formula	space group	system	functional	remark	result	experiment
TaTi3S8	P-3m1	-	GFN1-xTB (tight binding)	doubtful: it relaxed to a cell whose proportions differ from the given one's by over 8%	bulk modulus 51 GPa	-
YSc2GaN4	R3m	-	mBJ	-	theoretical band gap 1.5 eV	-
In3P2As	P3m1	+2% biaxial strain in the (0001) plane	PBE0	-	theoretical band gap 1.8 eV	-
Ce3ZrO8	C2/m	-	DFT-PBEsol	-	volume 13 Å³ per atom	-
Ba2OS	R-3m	+2% biaxial strain in the (0001) plane	DFT-PBEsol	doubtful	static dielectric constant 54	-
CdZnTe2	P3m1	-2.4% biaxial strain in the (0001) plane, other dimensions held	PET-OMat-S (machine-learned potential)	-	energy relative to the unstrained cell 11.16 meV/atom; mean in-plane stress, positive in tension -2.384 GPa	-
Hf2Ti2CN3	R3m	-	PET-OMAD-S (machine-learned potential)	-	shear modulus (Hill average) 163.7 GPa; Young's modulus (Hill average) 403.7 GPa; elastic constant C11 461.9 GPa; elastic constant C12 136.9 GPa; elastic constant C13 160.5 GPa; elastic constant C33 425.4 GPa	-
Mn3Co6Al2Sb	P-3m1	-	DFT-PBEsol	doubtful: it includes the strain energy of another functional's geometry	formation energy -0.3 eV per atom	-
tetragonal K2SnCl6	P4/mnc	+3% uniaxial strain along [001]	PBE0@PBE	-	theoretical smallest direct gap 4.934 eV	-
MoW2S9	Cmmm	-	DFT (LDA)	-	density of states within about 0.4 eV of the Fermi level 0.595 states/eV per atom	-
Se	Pbam	-	PBEsol+D3(BJ)	doubtful: it relaxed to a cell whose proportions differ from the given one's by over 8%	volume 21 Å³ per atom	Se (P21/c): volume = 28.47 Å³/atom (173 K, diffraction)
Pd2GeSi	P21	+3% biaxial strain in the (100) plane	DFT-PBEsol	doubtful	energy relative to the unstrained cell 12.13 meV/atom	-
B2 AuZn	Pm-3m	-	DFT-PBE	-	lattice constant a 3.181 Å; density 13.53 g/cm³; mean distance to the nearest neighbour 2.755 Å	a = 3.12 Å (B2)
In4CN3	Pm-3m	-	DFT-PBEsol	-	volume 13 Å³ per atom	-
Pt2MnGa	Fm-3m	on the lattice of Co2MnGa	DFT-PBE	-	density of states within about 0.2 eV of the Fermi level 0.606 states/eV per atom; mean Fermi velocity 4.531 10⁵ m/s; spin polarisation near the Fermi level -38.11 %; largest spin moment on one atom 3.154 μB	-
BaSrZrSnO6	F-43m	+2% biaxial strain in the (001) plane	rSCAN	-	theoretical smallest direct gap 5.097 eV	-
Sr5Al9	R-3m	-	DFT-PBE	-	density of states within about 0.4 eV of the Fermi level 0.457 states/eV per atom	-
TaNb3As2P2	Cm	-	revPBE	-	density of states within about 0.2 eV of the Fermi level 0.170 states/eV per atom	-
TiPtPd2Si4	Pm	-3% uniaxial strain along [010]	DFT-PBE	-	density of states within about 0.2 eV of the Fermi level 0.572 states/eV per atom	-
Ti5C2N3	R-3m	-	PET-MAD-S 1.6 (machine-learned potential)	-	shear modulus (Hill average) 171.1 GPa; Young's modulus (Hill average) 420.8 GPa; elastic constant C11 480.7 GPa; elastic constant C12 144.6 GPa; elastic constant C13 157.8 GPa; elastic constant C33 451.9 GPa	TiC0.40N0.60 (rocksalt (B1), Fm-3m): shear modulus = 200 GPa (ceramic, 300 K, surface Brillouin scattering), Young's modulus = 473 GPa (ceramic, 296 K, surface Brillouin scattering)
akimotoite (MgSiO3)	R-3	+1.5% biaxial strain in the (0001) plane	PBE+D3	-	theoretical band gap 5.9 eV	unstrained MgSiO3 (enstatite, Pbca): band gap = 8.8 eV (300 K, normal-incidence specular reflectance)
MnCoPt3Ni3	P-4m2	-	DFT (r2SCAN)	-	net magnetic moment 0.2 μB per atom	-
MoIr9	P-6m2	-	PET-OMat-S (machine-learned potential)	-	lowest optical phonon at the zone centre (negative if imaginary) 31.13 cm⁻¹	-
ordered InP0.5As0.5	Pmn2_1	-	DFT (r2SCAN)	-	volume 27 Å³ per atom	-